DFT results

When the ordered SrSe0.5S0.5(110) surface (P4/mmm, #123) (12.4 Å film) is calculated with HSE06@PBE, the CBM depth below vacuum is 1.80 eV. When a Sn substitutional on As in CaAs2O6 (P-31m, #162) (1 in 6) is calculated with LDA, the total spin moment m_s of the cell is 1 μB and the largest single-site spin moment (m_max) is 0.068 μB. We ran PET-OMat-S (machine-learned potential) on InGaNAs (P3m1, #156) and found that its volume per atom is 19.7 A^3/atom. When Y3C2I (P-3m1, #164) is calculated with MACE-MPA-0 (machine-learned potential), the B_0 is 78 GPa. We ran PBE on strontium magnesium nitride (SrMg2N2) (P-3m1, #164) and found that its a is 3.639 Å and its length of lattice vector c is 6.397 Å. In experiments on it, a = 3.622, c = 6.359 Å. We ran PBE on the ordered Cd0.5Zn0.5Te(11-20) surface (P3m1, #156) (8.8 Å film) (remark: doubtful: it includes the strain energy of another functional's geometry) and found that its specific surface energy is 0.22 J/m2. When a 2D sheet of ordered MoVSe1.5Te2.5 (Pm, #6) (2 layers) is calculated with PBE+D3(BJ) (remark: doubtful), the work function is 4.69 eV. When the (010) surface of chromium iron telluride (CrFeTe2) (Imm2, #44) (11.4 Å film) is calculated with LDA, the net magnetic moment μ is 1.59 μB per atom. We ran LDA on the Mg-Cu-Ag compound Mg3Cu3Ag2 (C222, #21) and found that its volume per atom is 14.7 A^3/atom. When PdNiGeSi (Pmn2_1, #31) is calculated with SevenNet-0 (machine-learned potential) (remark: doubtful: it relaxed to a cell whose proportions differ from the given one's by over 8%; without LO-TO splitting), the highest-frequency Γ mode without LO–TO splitting is 371 cm-1. We ran r2SCAN+D3(BJ) on BiSb3STeSe4 (Cm, #8) (remark: doubtful: it includes the strain energy of another functional's geometry) and found that its ΔE_mix vs. Cm BiSb3STe5 and Cm BiSb3SSe5 is -2.934 meV per atom. We ran PBE on a neutral H interstitial in Ba3C (P-31m) (24-atom cell, Ba-rich) and found that its ΔE_f is -0.83 eV. When ZrO2 (P42/nmc) is calculated with PBE (remark: doubtful), the volume per atom is 11.5 A^3/atom. In the lab, ZrO2 (P42/nmc) shows a volume of 11.16 Å³/atom (diffraction). We ran PBE on a neutral Ga-on-Sc antisite in Sc2GaN3 (Immm) (30-atom cell) and found that its average outward movement of the atoms coordinating the defect site is -0.031 Å and its largest host-atom relaxation distance is 0.058 Å. When a neutral Ga-on-P antisite defect (site 3 of 4) in ordered In0.25Ga0.75P (R3m, #160) (32-atom cell, from the pure elements) is calculated with PET-OMat-S+D3(BJ) (machine-learned potential), the ΔE_f is 2.36 eV. We ran PBEsol on a Zr substitutional on Y (site 3 of 3) in yttrium scandium nitride (Y3Sc4N7) (R3m, #160) (1 in 9) (remark: doubtful: it relaxed to a cell whose proportions differ from the given one's by over 8%) and found that its substitution energy is -1.02 eV.